Formula & Space group & Case & Method & Remark & Atomic volume [Å³ per atom] & measured \\
\hline
HgBaSi & P63/mmc, no. 194 & - & DFT-PBEsol & - & 28.4 & - \\
CdCu2GeTe4 & Fmm2, no. 42 & - & MACE-MPA-0 (machine-learned potential) & - & 29.9 & - \\
Br3F & Cmc21, no. 36 & - & rev-vdW-DF2 & - & 27.1 & - \\
Ga4Pd2Sc & R-3m, no. 166 & under uniaxial strain of -1% in the [11-20] direction & HSE12s & - & 16.7 & - \\
OsLiCsO4 & I-4, no. 82 & - & DFT-HSE06 & - & 21.8 & - \\
Ru3Ti3GeSi2 & P-62m, no. 189 & - & DFT-r2SCAN & - & 14.5 & - \\
ordered Sr2Ag3Al0.5Ga0.5 & Fmm2, no. 42 & - & PET-OMAD-S (machine-learned potential) & - & 25.5 & - \\
CuAg7 & Pmmm, no. 47 & - & PET-OMAD-S (machine-learned potential) & - & 16.0 & - \\
CuMg3Ba4 & P4/mmm, no. 123 & - & DFT-r2SCAN & - & 38.8 & - \\
NiNa2O2 & Immm, no. 71 & under biaxial strain of -0.5% in the (100) plane & DFT-r2SCAN & - & 12.0 & unstrained NiNa2O2 (Cmc21): volume 11.84 Å³/atom (diffraction) \\
CoRu7 & Fm-3m, no. 225 & under biaxial strain of +0.8% in the (001) plane & PET-OMat-S (machine-learned potential) & - & 13.5 & - \\
ordered Cd0.5Mg0.5Se0.5Te0.5 & R3m, no. 160 & - & PBEsol+D3(BJ) & - & 29.1 & - \\
Sc4TiAsTe2 & P2/m & - & DFT-HSE06 & not the ground state & 23.9 & - \\
La5Ag4Cd & P4/mmm & -1% biaxial strain in the (001) plane & DFT-r2SCAN & - & 28.0 & - \\
SiO2 & P6222, no. 180 & under uniaxial strain of +2.4% in the [0001] direction & DFT-HSE06 & - & 13.7 & unstrained SiO2 (P6222): volume 13.23 Å³/atom (diffraction) \\
AlAu2Zr & Fm-3m, no. 225 & - & DFT-r2SCAN & - & 18.0 & - \\